First-principles data

crystal & symmetry & observed & functional & V/N [A^3/atom] \\
\hline
Ca3Y5Al4 & P4/mmm & - & DFT-r2SCAN & 28.7 \\
LiCaCl3 & R3c & - & DFT-r2SCAN & 23.4 \\
MgTi4InC2 & P-6m2 & - & DFT-r2SCAN & 15.3 \\
YBrF & P4/nmm, No. 129 & - & optB86b-vdW & 19.5 \\
BiSF & P212121 & - & r2SCAN+rVV10 & 19.1 \\
NaLiSO4 & I-4 & NaLiSO4 (P31c): volume = 11.83 Å³/atom (296 K, diffraction) & DFT-HSE06 & 12.4 \\
AuSn4 & P4/mcc & AuSn4 (Aea2): volume = 24.84 Å³/atom (diffraction) & r2SCAN+rVV10 & 24.8 \\
CoBeSi & P4/nmm, No. 129 & - & DFT-r2SCAN & 11.0 \\